Computed values

ordered AlAs₀.₂Sb₀.₈ [R3m], at 3 GPa / HSEsol (remark: without LO-TO splitting) / highest optical phonon frequency at Γ 385 cm^-1
InGa₂N₂Sb [Cm] / AM05 (remark: doubtful) / density of states within about 0.4 eV of the Fermi energy 0.173 states/eV per atom
CoNi₃Pd₂ [P2/m] / PBEsol+SOC / magnetization M 0.7 μB per atom
Na₆OTe₂ [P3̄m1] / evGW0@r²SCAN / calculated band-gap energy 3.0 eV
TiWAl [I4mm] / PBEsol / unit-cell parameter a 3.277 Å / unit-cell parameter c 8.693 Å / volumetric mass density 9.202 g/cm3 / mean distance to the closest neighbouring atom 2.698 Å
WPt₄Al₃ [P4/mmm] / r²SCAN+SOC / V/N 15 Å³/atom
BePb₄SSe₄ [R3m] / optB86b-vdW / calculated smallest direct gap 1.251 eV
K₃Sc₃Se₂STe₃ [Cm] / LDA+SOC / calculated band-gap energy 0.5 eV
NbRhGe [F4̄3m] / PBEsol / CBM effective mass 0.20 m0
SrAg₅In [I4̄m2] / SCAN (remark: doubtful: it includes the strain energy of another functional's geometry) / enthalpy of formation -0.2 eV/atom
AgInAl₃ [I4mm] / r2SCAN (remark: doubtful) / density of states within about 0.4 eV of the Fermi energy 0.261 states/eV per atom
Sr2Au3Ge [R-3m] / vdW-DF-cx / V/N 22 Å³/atom
KSnAs [R3m] / PBEsol0 / calculated band-gap energy 1.6 eV; vs measured: KSnAs (P63mc): band gap 0.65 eV (powder, diffuse reflectance)
hexagonal barium dibromide, -3% uniaxial strain along [1-100] / LDA / strain energy per atom 3.415 meV/atom / uniaxial normal stress (compression negative) -1.146 GPa
Sc2Te2Se [Cc] / PBEsol / polycrystalline longitudinal elastic wave velocity v_l 4.187 km s⁻¹ / polycrystalline transverse sound velocity 2.207 km s⁻¹ / Θ_D (elastic) 244.1 K
B3 beryllium selenide, -1.6% biaxial strain in the (110) plane / PET-OMat-S (machine-learned potential) / V/N 17 Å³/atom
ordered Mg₀.₆Zn₀.₄O [R3̄m] / PBEsol / lowest optical-branch frequency at the BZ center (negative for an imaginary mode) 91.58 cm^-1 / average high-frequency dielectric constant 3.841 / orientation-averaged phonon thermal conductivity at 300 K 9.638 W m⁻¹ K⁻¹ / κ_L (⊥ c, 300 K) 11.27 W m⁻¹ K⁻¹ / c-axis lattice thermal conductivity at 300 K 6.373 W m⁻¹ K⁻¹ / isotopically pure lattice thermal conductivity κ_pure at 300 K, averaged over x, y and z 9.885 W m⁻¹ K⁻¹
ordered RhCd₀.₅Zn₁.₅ [Cmmm] / PBEsol / bulk modulus 152 GPa
anatase titanium(IV) oxide, +1.6% biaxial strain in the (001) plane / GFN1-xTB (tight binding) / strain energy per atom 3.360 meV/atom / mean in-plane normal stress in the tension-positive convention 3.295 GPa
PtRh [P4/mmm] / OFR2 / density of states within about 0.2 eV of the Fermi energy 1.743 states/eV per atom
MgCo5 [P-62m], on the lattice of MgRh5 / HSEsol (remark: doubtful: a control may not isolate what it is meant to, or may not be quite as described) / largest single-site spin moment (m_max) 2.179 μ_B
RuAuF₆ [R3̄] / PBEsol (remark: not the ground state) / magnetization M 0.4 μB per atom
VW₂MoSi₈ [Cmmm] / r2SCAN / density of states within about 0.4 eV of the Fermi energy 0.235 states/eV per atom
BeZnS₂ [Pmn2₁] / r2SCAN / static dielectric constant ε_0 8